Computed values

At the r2SCAN+D3(BJ) level, a two-dimensional (2D) nanosheet of InGaSSe$_2$ (two layers, parallel, Se over Se) shows a cell parameter a of 3.874 Å, a mean NN distance of 2.427 Å, a vertical distance between the top and bottom atoms of 16.43 Å and a distance between the centres of the two layers of 10.17 Å. According to DFT (r2SCAN), Ca$_2$Ag$_3$Ga intermetallic in R$\bar{3}$m has a cell parameter a of 5.712 Å, a lattice constant c of 13.64 Å, a ρ$_{calc}$ of 6.121 g/cm^3, a mean NN distance of 2.961 Å and an avg. distance from Ag to its 6 NNs of 2.840 Å. According to DFT (r2SCAN), Sc4Cu2ZnAl in R-3m has a cell parameter a of 4.676 Å, a lattice constant c of 22.89 Å, a ρ$_{calc}$ of 4.590 g/cm^3, a mean NN distance of 2.824 Å and an avg. distance from Cu to its 14 NNs of 3.055 Å. According to DFT (r2SCAN), MoP in P-6m2 has a cell parameter a of 3.236 Å, a lattice constant c of 3.182 Å, a ρ$_{calc}$ of 7.304 g/cm^3, a mean NN distance of 2.454 Å and an avg. distance from P to its 6 NNs of 2.454 Å. When it is measured, a = 3.23 Å (hP2) and the density is 7.2 g/cm³ (X-ray). According to DFT (PBEsol), Cu2SnS3 in Cc has a cell parameter a of 6.595 Å, a lattice parameter b of 11.42 Å, a lattice constant c of 6.619 Å, a ρ$_{calc}$ of 4.840 g/cm^3, a mean NN distance of 2.295 Å and a lattice angle β of the conventional cell of 109.7 degrees. When Cu2SnS3 (Cc) is measured, a = 6.66, b = 11.54, c = 6.66 Å (powder, XRD, on the paper's own axes) and the density is 4.708 g/cm³ (monoclinic, single crystal, X-ray density). According to hybrid DFT (HSE06), the barium zinc bismuth hydride BaZnBiH in P3m1 has a cell parameter a of 4.653 Å, a lattice constant c of 5.276 Å, a ρ$_{calc}$ of 6.927 g/cm^3, a mean NN distance of 2.234 Å and an avg. distance from Ba to its 3 NNs of 2.720 Å. At the DFT (PBEsol) level, Zr$_2$Fe$_7$ intermetallic in C2/m shows a cell parameter a of 4.768 Å, a lattice parameter b of 8.263 Å, a lattice constant c of 6.203 Å, a ρ$_{calc}$ of 8.055 g/cm^3, a mean NN distance of 2.499 Å and a lattice angle β of the conventional cell of 104.7 degrees. According to DFT (r2SCAN), W2RhCo in P4/mmm has a cell parameter a of 2.696 Å, a lattice constant c of 7.567 Å, a ρ$_{calc}$ of 15.99 g/cm^3, a mean NN distance of 2.640 Å and an avg. distance from W to its 12 NNs of 2.690 Å.